We ran WC on InSH (P-6m2) (on the lattice of ScSH) and found that its density of states within about 0.2 eV of the Fermi level is 0.295 states/eV per atom and its mean Fermi velocity is 5.508 10⁵ m/s.
We ran r2SCAN on NaLi2Rh3Se6 (R-3) and found that its volume is 19.0 Å³/atom.
When indium trifluoride (InF3) (R-3c) (+0.75% biaxial strain in the (0001) plane) is calculated with optB88-vdW, the volume is 14.3 Å³/atom. In the lab, unstrained InF3 (R-3c) shows a volume of 15.19 Å³/atom (diffraction).
When stannite-type copper zinc tin sulphide is calculated with HSE06, the lattice constant a is 5.423 Å, the lattice constant c is 10.93 Å, the density is 4.539 g/cm³, the mean distance to the nearest neighbour is 2.338 Å, the shortest distance from S to its first shell of neighbours is 2.322 Å and the longest distance from S to its first shell of neighbours is 2.417 Å. Experimentally, it has a = 5.433, c = 10.837 Å (powder X-ray diffraction) and a density of 4.567 g/cm³ (kesterite, powder, X-ray density, X-ray diffraction).
When InAl4Sb5 (Imm2) is calculated with r2SCAN, the formation energy is -0.26 eV/atom.
When CoPt2Ni6 (C2/m) is calculated with PBEsol, the net magnetic moment is 0.72 μB/atom.
When VMo2 (P2_1/m) is calculated with PET-OMat-S (machine-learned potential), the lowest optical phonon at the zone centre (negative if imaginary) is 135.0 cm⁻¹.
When Mn6CO2 (P-31m) (at 10 GPa) is calculated with r2SCAN, the density of states within about 0.2 eV of the Fermi level is 0.445 states/eV per atom, the spin polarisation near the Fermi level is -28.96 % and the largest spin moment on one atom is 3.144 μB.